Task: estimate the vdW-DF3-opt2 result for Cu3Al (I4/mmm, No. 139) (remark: doubtful: it includes the strain energy of another functional's geometry).
Answer: energy relative to the Fm-3m phase -20.16 meV atom⁻¹

Task: estimate the DFT (PBEsol) result for TaTe4 (P4/mcc, No. 124).
Answer: volume per atom 28.8 Å³ per atom
When TaTe4 (P4cc) is measured, the volume is 28.89 Å³/atom (diffraction).

Q: What does PET-OMat-S+D3(BJ) (machine-learned potential) give for ordered Ba1.5Sr0.5BiInS5 (Cm, No. 8)?
A: The transverse sound velocity v_t of the polycrystalline aggregate is 2.120 km s⁻¹ and the Debye temperature derived from elastic moduli is 236.1 K.

Task: estimate the DFT-LDA result for CaRh3Sn2 (P6mm, No. 183) (remark: doubtful: it includes the strain energy of another functional's geometry).
Answer: heat of formation -0.57 eV atom⁻¹

Q: What does HSE06 hybrid DFT give for TaGe (P213)?
A: The volume per atom is 16.6 Å³ per atom.

Q: What does PET-OMat-S (machine-learned potential) give for Ta4CoCuAl4 (Amm2, No. 38) (remark: without LO-TO splitting)?
A: The ω_max(Γ) is 344 1/cm.

Q: What does r2SCAN+D3(BJ) give for Cs2PdF6 (P-3m1) (at 5 GPa)?
A: The lowest zone-center optical phonon frequency (negative if imaginary) is 83.16 1/cm, the mean electronic dielectric constant ε_∞ is 2.852, the static refractive index n(0) averaged over directions is 1.689 and the n_e − n_o is -0.029.

Task: estimate the HSE06 hybrid DFT result for Sr2Pd2Ag (Immm, No. 71).
Answer: bulk elastic modulus 52 GPa